{"formula": "Br3 Cl3 Cs2 Pb2", "sg": "No. 115", "observed": "CsPbBr1.5Cl1.5 (alloy, Pnma): band gap 2.6 eV (diffuse reflectance)", "xc": "PBE+D3", "theoretical lowest direct bandgap [eV]": 1.976}
{"formula": "Ba1 O6 Pb1 Zr2", "sg": "No. 25", "case": "under biaxial strain of -1.5% in the (001) plane", "xc": "HSE06@PBE", "theoretical lowest direct bandgap [eV]": 5.066}
{"formula": "F5 In1 O1 Sb1", "sg": "No. 12", "xc": "HSE06@PBE", "theoretical lowest direct bandgap [eV]": 1.787}
{"formula": "ordered Ge0.625Si0.375", "sg": "No. 160", "case": "+2.25% axial strain in the [0001] direction", "xc": "B3PW91", "theoretical lowest direct bandgap [eV]": 1.822}
{"formula": "Al1 Ga1 O6 Sc2", "sg": "No. 8", "xc": "optB88-vdW", "theoretical lowest direct bandgap [eV]": 2.763}
{"formula": "Al7 B1 P8", "sg": "No. 160", "xc": "PBE+D3", "theoretical lowest direct bandgap [eV]": 1.018}
{"formula": "F6 Ge1 K1 Na1", "sg": "No. 216", "case": "(001)-plane biaxial strain: -1.5%, cell clamped out of plane", "xc": "GW (G₀W₀@PBE)", "theoretical lowest direct bandgap [eV]": 10.47}
{"formula": "hexagonal diamond Si", "case": "+1.2% axial strain in the [1-100] direction", "observed": "unstrained Si (diamond, Fd-3m): smallest direct gap 3.4 eV (approximate)", "xc": "GW (G₀W₀@PBE)", "theoretical lowest direct bandgap [eV]": 1.486}
{"formula": "O3 Pb1 Sn1", "sg": "No. 38", "case": "-2% axial strain in the [001] direction", "observed": "unstrained O3 Pb1 Sn1 (Fd-3m): band gap 2.8 eV (powder, UV-vis diffuse reflectance)", "xc": "rVV10", "theoretical lowest direct bandgap [eV]": 2.037}
{"formula": "BaCaSn2O6", "sg": "P4/mmm", "xc": "HSE06@PBE", "theoretical lowest direct bandgap [eV]": 3.067}
{"formula": "Ge9 Si2 Sn1", "sg": "No. 8", "case": "+1.5% axial strain in the [010] direction", "xc": "GFN1-xTB (tight binding)", "remark": "doubtful: the gap is so narrow that the bands may be crossed or inverted", "theoretical lowest direct bandgap [eV]": 0.025}
{"formula": "wurtzite InP", "sg": "P63mc", "case": "+2% biaxial strain in the (0001) plane, other dimensions held", "observed": "InP (P63mc): band gap 1.42 eV (nanostructure, 300 K, photoluminescence)", "xc": "GW (G₀W₀@PBE)", "theoretical lowest direct bandgap [eV]": 1.141}
{"formula": "ordered In0.5Al1.5O3", "sg": "No. 146", "xc": "GGA-PBE", "theoretical lowest direct bandgap [eV]": 3.837}
{"formula": "AgTaO3", "sg": "C2/c", "xc": "r²SCAN", "theoretical lowest direct bandgap [eV]": 2.501}
{"formula": "In1 Li1 O2", "sg": "No. 166", "xc": "PBE0@PBE", "theoretical lowest direct bandgap [eV]": 4.724}
{"formula": "clinopyroxene CaMgSi2O6", "case": "under biaxial strain of +2% in the (001) plane", "xc": "PBE0@PBE", "theoretical lowest direct bandgap [eV]": 7.586}
{"formula": "B1 Ga1 P2", "sg": "No. 156", "case": "-1% axial strain in the [0001] direction", "xc": "revPBE", "theoretical lowest direct bandgap [eV]": 0.803}
{"formula": "Ge1 Se1", "case": "2D sheet", "xc": "PW91", "theoretical lowest direct bandgap [eV]": 1.288}
{"formula": "ordered Sc0.5Ga0.5N", "sg": "No. 156", "xc": "optB88-vdW", "theoretical lowest direct bandgap [eV]": 2.106}
{"formula": "GaBN2", "sg": "Pmm2", "case": "on the lattice of AlBN2", "xc": "LDA", "theoretical lowest direct bandgap [eV]": 2.087}
{"formula": "ordered Si0.5Sn0.5O2", "sg": "No. 65", "xc": "HSE", "theoretical lowest direct bandgap [eV]": 3.639}
{"formula": "Hf1 Li2 Pb1 Se4", "sg": "No. 25", "case": "at 3 GPa", "xc": "GGA-PBE", "theoretical lowest direct bandgap [eV]": 0.402}
{"formula": "InGa3Al2N6", "sg": "P3m1", "xc": "GW (G₀W₀@PBE)", "theoretical lowest direct bandgap [eV]": 1.866}
{"formula": "Bi2 Ge1 Se1 Te3", "case": "2D sheet", "xc": "HSE", "theoretical lowest direct bandgap [eV]": 1.270}
{"formula": "zinc blende ZnS", "sg": "F-43m", "case": "+2% biaxial strain in the (001) plane, other dimensions held", "observed": "unstrained ZnS (zinc blende, F-43m): band gap 3.7 eV", "xc": "GGA-PBE", "theoretical lowest direct bandgap [eV]": 2.137}
{"formula": "N4 Zr3", "sg": "No. 220", "observed": "N4 Zr3 (cubic (c-N4 Zr3), I-43d): band gap 1.6 eV", "xc": "PBE0", "theoretical lowest direct bandgap [eV]": 3.437}
{"formula": "ordered InSe0.5S0.5", "sg": "No. 160", "case": "uniaxial [0001] strain of +1.5%, laterally clamped", "xc": "HSE06@PBE", "theoretical lowest direct bandgap [eV]": 1.195}
{"formula": "Cd3HgZn2S6", "sg": "P3m1", "case": "on the lattice of Cd3HgZn2Se6", "xc": "optB88-vdW", "theoretical lowest direct bandgap [eV]": 0.381}
{"formula": "Ga1 In1 O3", "sg": "No. 194", "observed": "Ga1 In1 O3 (β-Ga2O3 type, C2/m): band gap 3.3 eV (approximate)", "xc": "GGA-PBEsol", "theoretical lowest direct bandgap [eV]": 1.744}
{"formula": "Pb2SSe", "sg": "P3m1", "observed": "PbS0.5Se0.5 (alloy, Fm-3m): band gap 0.33 eV (300 K)", "xc": "LDA+U", "remark": "doubtful", "theoretical lowest direct bandgap [eV]": 0.962}
{"formula": "SiC", "sg": "P3m1", "observed": "SiC (cubic, F-43m): smallest direct gap 6.0 eV (300 K)", "xc": "rSCAN", "theoretical lowest direct bandgap [eV]": 2.976}
{"formula": "ordered In0.5Ga0.5Te", "sg": "No. 187", "xc": "GW (G₀W₀@PBE)", "remark": "doubtful: the step to a band edge, which was taken from another method's bands, may not hold here", "theoretical lowest direct bandgap [eV]": 0.786}